First-principles data

formula, space group, case, functional, remark, bulk modulus [GPa], experiment
AsGaNi3Zn3, Amm2, -, PET-OMat-S (machine-learned potential), -, 114, -
cadmium oxide (CdO), Fm-3m, -, PBE+D3(BJ), -, 136, "bulk modulus 148 GPa (monteponite, 298 K, isothermal, K' fixed at 4)"
WZ indium phosphide, -, -, PET-OMat-S+D3(BJ) (machine-learned potential), -, 64, InP (F-43m): bulk modulus 71.1 GPa
Co2Fe2Ni3Pd, Pmm2, -, EAM (force field), -, 152, -
HfO8Si3, P2/m, -, DFT (PBE), -, 252, -
Bi3Sb3Se4Te5, Cm, -, PET-OMat-S+D3(BJ) (machine-learned potential), -, 34, -
Zr7Nb2, P-6m2, -, PET-MAD-S 1.6 (machine-learned potential), -, 97, -
MnWB2, Amm2, -, PET-OMat-S (machine-learned potential), -, 276, -
Nb2O8TaV, Pm, -, MACE-MPA-0 (machine-learned potential), -, 151, -
Be3CdO4, I-42m, in the unit cell of Be3ZnO4, r²SCAN+rVV10, -, 269, -
potassium arsenite (KAsO2), R-3m, -, DFT (PBEsol), -, 96, -
Bi5Sb3, R3m, -, r²SCAN+D4, -, 35, -
Si4TaZr, Amm2, -, SevenNet-l3i5 (machine-learned potential), -, 155, -
FeNi2Pt, Cmmm, -, EAM (force field), -, 195, -
CdHg5S6, Pm, -, PET-OMat-S (machine-learned potential), -, 49, -
AgBrCuI, R3m, -, MACE-MPA-0 (machine-learned potential), -, 34, -
Li2AgF3, P63/mcm, -, PET-MAD-S 1.6 (machine-learned potential), -, 65, -
diamond cubic silicon, Fd-3m, -, DFT (PBE), -, 88, bulk modulus 98 GPa (isothermal)
LuTaSe4, P-4m2, -, SevenNet-0 (machine-learned potential), -, 77, -
Co2Nb, Fd-3m, -, r²SCAN+rVV10, "doubtful: a missing or small moment may come from starting with too little spin, or none", 262, -
AgCuNi4Sb2, Pm, -, PET-OMat-S (machine-learned potential), -, 121, -
Al5AsP3Sb, R3m, -, PET-OMAD-S (machine-learned potential), -, 71, -
BaSrIn4As4, P-3m1, -, PET-OMat-S (machine-learned potential), -, 41, -
galena (PbS), Fm-3m, -, DFT (PBE), -, 53, bulk modulus 62.8 GPa (rocksalt (B1))